DFT results

When a neutral vacant Al site (next to 2 As and 2 Sb) in In₄Al₄As₃Sb₅ (Fmm2, no. 42) (simulation box of 32 atoms) is calculated with AM05, the computed widest gap near the Fermi level is 0.206 eV and the computed gap between filled and empty levels is 0.000 eV. We ran DFT-HSE06 on Mg₂HfSnO₆ (R3, no. 146) and found that its computed widest gap near the Fermi level is 5.740 eV and its computed gap between filled and empty levels is 5.740 eV. When Se at the I position in ICl (Cmcm, no. 63) (site fraction 1/16) is calculated with HSE06+D3(BJ), the computed widest gap near the Fermi level is 1.612 eV, the computed gap between filled and empty levels is 1.612 eV, the net spin moment of the cell is 1 μB and the largest spin moment on one atom is 0.542 μB. We ran HLE16 on Ba at the Cs position in CsYbCl₃ (R-3m, no. 166) (site fraction 1/7) (remark: 4f levels left out) and found that its computed widest gap near the Fermi level is 7.043 eV and its computed gap between filled and empty levels is 0.000 eV. When a neutral vacant Se site in BeZn₃S₂Se₂ (Cmm2, no. 35) (simulation box of 32 atoms) is calculated with evGW0@PBEsol, the computed widest gap near the Fermi level is 3.246 eV and the computed gap between filled and empty levels is 3.246 eV. When Lu substituting for Sr in SrCaTe4 (P4/nbm) (12.5% Lu) is calculated with DFT-HSE06, the computed widest gap near the Fermi level is 0.678 eV and the computed gap between filled and empty levels is 0.000 eV. When In at the As position in GeAs₂Te₄ (R-3m, no. 166) (site fraction 1/8) is calculated with MN15, the computed widest gap near the Fermi level is 1.416 eV and the computed gap between filled and empty levels is 1.416 eV. We ran DFT-HSE06 on neutral antisite Zn on the In sublattice (site 2 of 2) in InZnBr₃ (P1, no. 1) (simulation box of 30 atoms) and found that its computed widest gap near the Fermi level is 1.561 eV, its computed gap between filled and empty levels is 1.281 eV, its net spin moment of the cell is 1 μB and its largest spin moment on one atom is 0.362 μB. When Te at the Si position in β-Lu₂Si₂O₇ (site fraction 1/6) is calculated with LC-ωPBE, the computed widest gap near the Fermi level is 10.14 eV and the computed gap between filled and empty levels is 10.14 eV. As measured, undoped Lu2Si2O7 (C2/m) has an optical gap of 7.15 eV (10 K, exciton peak in synchrotron VUV luminescence excitation). When Cl at the Si position in cubic Mg₂Si (site fraction 1/16) is calculated with DFT-HSE06 (remark: doubtful), the computed widest gap near the Fermi level is 0.366 eV. Measurements on undoped Mg2Si (antifluorite, Fm-3m) find a band gap of 0.77 eV (0 K, indirect). We ran TASK on akimotoite (MgSiO₃) (R-3, no. 148) and found that its computed widest gap near the Fermi level is 8.806 eV and its computed gap between filled and empty levels is 8.806 eV. When MgSiO3 (enstatite, Pbca) is measured, the band gap is 8.8 eV (300 K, normal-incidence specular reflectance). When stannite-type Cu₂CdGeTe₄ is calculated with DFT-r2SCAN, the computed widest gap near the Fermi level is 0.435 eV and the computed gap between filled and empty levels is 0.160 eV. We ran DFT-HSE06 on Si at the As position (next to 3 Al and 1 B) in AlB₂As₃ (P3m1, no. 156) (site fraction 1/27) and found that its computed widest gap near the Fermi level is 0.478 eV and its computed gap between filled and empty levels is 0.000 eV. We ran r2SCAN+rVV10 on tavorite FeSO₄F (C2/c, no. 15) (remark: not the ground state) and found that its computed widest gap near the Fermi level is 1.491 eV and its computed gap between filled and empty levels is 1.491 eV. When HgZn₂Se₂Te (P3m1, no. 156) is calculated with DFT-HSE06, the computed widest gap near the Fermi level is 0.922 eV and the computed gap between filled and empty levels is 0.922 eV. When KNaEuNbO₅ (P4/nmm, no. 129) is calculated with PBE0 (remark: doubtful), the computed widest gap near the Fermi level is 4.384 eV. When a neutral Ga-on-In antisite in InGaSe3 (Cc) (30-atom cell) is calculated with RS-DDH, the computed widest gap near the Fermi level is 1.925 eV and the computed gap between filled and empty levels is 1.925 eV. We ran r2SCAN+D3(BJ)-ATM on a neutral vacant P site (site 4 of 4) in In₇GaP₈ (Fmm2, no. 42) (simulation box of 32 atoms) and found that its computed widest gap near the Fermi level is 0.397 eV and its computed gap between filled and empty levels is 0.000 eV. We ran DFT (LDA) on a neutral native Mn interstitial in MnZnF₄ (Pnc2, no. 30) (simulation box of 24 atoms) (remark: not the ground state) and found that its computed widest gap near the Fermi level is 1.615 eV and its computed gap between filled and empty levels is 1.615 eV. We ran DFT-HSE06 on Sb substituting for Fe in K2FeGeTe4 (I-42m) (1 in 4) (remark: doubtful) and found that its computed widest gap near the Fermi level is 0.970 eV. We ran DFT-HSE06 on a neutral vacant Mg site (site 3 of 3) in Mg₆CoNiO₈ (P4/mmm, no. 123) (simulation box of 32 atoms) (remark: doubtful: the run may have ended in a false, metastable or unconverged electronic or spin state) and found that its computed widest gap near the Fermi level is 0.975 eV, its computed gap between filled and empty levels is 0.000 eV, its net spin moment of the cell is 8 μB and its largest spin moment on one atom is 2.143 μB. We ran DFT-HSE06 on Cl at the Te position (next to 2 Ba, 1 Ca and 3 Sr) in BaSr₂CaTe₄ (P2/m, no. 10) (site fraction 1/16) (remark: doubtful: the k-mesh, or the interpolation on it, may be too coarse) and found that its computed widest gap near the Fermi level is 2.336 eV. When a neutral Tl-on-Co antisite in TlCoCl3 (P63/mmc) (30-atom cell) is calculated with HISS (remark: doubtful), the computed widest gap near the Fermi level is 3.157 eV. When Ru at the Hf position in HfS₃ (P2₁/m, no. 11) (site fraction 1/8) is calculated with SCAN+rVV10, the computed widest gap near the Fermi level is 1.491 eV and the computed gap between filled and empty levels is 1.491 eV. In the lab, undoped HfS3 (ZrSe3 type, P21/m) shows an optical gap of 2.8 eV (optical absorption). We ran DFT-HSE06 on a neutral vacant Rb site in Rb₂TaSCl₅ (I4mm, no. 107) (simulation box of 36 atoms) and found that its computed widest gap near the Fermi level is 3.268 eV and its computed gap between filled and empty levels is 0.000 eV. We ran DD-RSH-CAM on a neutral Cl vacancy (next to 1 Ag) in Fr2AgAuCl6 (I4/mmm) (30-atom cell) and found that its computed widest gap near the Fermi level is 0.859 eV and its computed gap between filled and empty levels is 0.000 eV. When a neutral Se interstitial in CdHg3SeTe3 (Amm2) (32-atom cell) is calculated with r2SCAN+rVV10, the computed widest gap near the Fermi level is 0.413 eV and the computed gap between filled and empty levels is 0.413 eV. When Fe at the Ge position in kesterite Cu₂ZnGeTe₄ (site fraction 1/4) is calculated with HISS, the computed widest gap near the Fermi level is 0.501 eV, the net spin moment of the cell is 4 μB and the largest spin moment on one atom is 3.834 μB. When a neutral O vacancy (5-fold site) in C2BiO3 (C2/m) (36-atom cell) is calculated with GW (G₀W₀@r2SCAN), the computed widest gap near the Fermi level is 2.864 eV and the computed gap between filled and empty levels is 2.864 eV. We ran DFT-HSE06 on a neutral native Cd interstitial in CdZn₃S₂Te₂ (Cm, no. 8) (simulation box of 32 atoms) and found that its computed widest gap near the Fermi level is 0.366 eV and its computed gap between filled and empty levels is 0.000 eV. We ran r2SCAN+D3(BJ)-ATM on Pd at the Ta position in monoclinic InTaO₄ (site fraction 1/4) and found that its computed widest gap near the Fermi level is 1.594 eV and its computed gap between filled and empty levels is 0.113 eV. We ran DD-r2SCANH on a neutral native F interstitial in SrGeF₆ (R-3, no. 148) (simulation box of 32 atoms) (remark: doubtful) and found that its computed widest gap near the Fermi level is 9.227 eV.